How well do first-principles methods describe Cs4MnSb2Cl12 (R-3m)?

### Band gap
| source | value | notes |
|---|---|---|
| r²SCAN+U+rVV10 | 2.78 eV | calculated |
| expt. | 2.98 eV | <111> layered vacancy-ordered double perovskite, powder, UV-vis absorption |